Simulation summary

## Al₃MoY₂ [R3̄m]
rMS-RPBEl results
formation energy per atom: -0.38 eV/atom

## Al₂CuYZn [I4mm]
SCAN results
remark: doubtful: it includes the strain energy of another functional's geometry
formation energy per atom: -0.54 eV/atom

## CoFe₂Mn [R3̄m]
PBEsol results
remark: doubtful
formation energy per atom: 0.04 eV/atom

## AlCZr₂ [R3m]
RPA@r2SCAN results
formation energy per atom: -0.73 eV/atom

## InGaPAs [Pmm2]
LDA results
formation energy per atom: -0.27 eV/atom

## CaZrO3 [Cmcm]
r2SCAN results
formation energy per atom: -3.54 eV/atom
observed: CaZrO3 (Pnma): formation enthalpy -1767 kJ/mol (298 K, Kubaschewski's thermochemical tables)

## ordered Pd₃Te₁.₅Se₀.₅ [R3]
MS1 results
formation energy per atom: -0.44 eV/atom

## Cd₂Hg₂SSe₃ [Pm]
PBEsol results
formation energy per atom: -0.39 eV/atom

## BiI₆Na₂Tl [R3]
PBEsol+D3(BJ) results
remark: doubtful: it includes the strain energy of another functional's geometry
formation energy per atom: -1.10 eV/atom

## ordered AlAs₀.₂₅Sb₀.₇₅ [P3m1]
vdW-DF-cx results
remark: doubtful: it includes the strain energy of another functional's geometry
formation energy per atom: -0.17 eV/atom

## Cs₂Li₃NaRb₂S₄ [Fmm2]
PBEsol results
formation energy per atom: -1.19 eV/atom

## HfS₄Sc₂ [Cmmm]
WC results
formation energy per atom: -2.02 eV/atom

## GeIn₂O₇Si [Imma]
WC results
remark: doubtful: it includes the strain energy of another functional's geometry
formation energy per atom: -1.97 eV/atom

## BaGaPtSn₂ [Imm2]
r2SCAN results
formation energy per atom: -0.72 eV/atom

## Be₂PSb₃Si₂ [C2]
MACE-MPA-0 (machine-learned potential) results
formation energy per atom: 0.01 eV/atom

## InB3Sb2As2 [Cm]
LDA results
formation energy per atom: 0.38 eV/atom